Computed values

K3PtFeO4 [Cmcm]
functional: PBE+U
max. atomic spin moment ms: 4.150 Bohr magnetons

intermetallic Ru2CoNi [P-6m2], in the unit cell of Ru2PtNi
functional: DFT-PBEsol
net spin moment: 0.21 μB per atom

silver cobalt tin oxide Ag2CoSnO4 [Pc]
functional: PBE+U
unit cell dimension a: 5.773 angstrom
b lattice parameter: 5.871 angstrom
c-axis length: 9.352 angstrom
β (conventional cell): 128.0 deg

molybdenum platinum nickel silicide Mo2Pt4NiSi5 [Pm]
functional: DFT-r2SCAN
shortest Mo–neighbor distance in the first coordination shell: 2.473 angstrom
largest Mo–ligand distance in the first coordination shell: 3.029 angstrom

intermetallic Ag2CuSn [Pmm2]
functional: PET-OMAD-S (machine-learned potential)
formation enthalpy: 0.01 eV per atom

alpha-MoTe2, +2% uniaxial deformation along [11-20]
functional: r2SCAN+rVV10
remark: without LO-TO splitting
maximum zone-center phonon frequency (no LO-TO splitting): 291 1/cm
measured: unstrained MoTe2 (P63/mmc): highest zone-centre phonon = 290 cm⁻¹ (micro-Raman)

intermetallic MnFePd3Ni3 [P4mm]
functional: MACE-MPA-0 (machine-learned potential)
minimum optical phonon frequency ω_min at the Γ point (imaginary modes negative): 110.4 1/cm

aluminum arsenide AlAs, -2% uniaxial deformation along [111]
functional: r2SCAN+D4
theoretical bandgap: 1.61 eV
measured: unstrained AlAs (zinc blende, F-43m): band gap = 2.2 eV (300 K)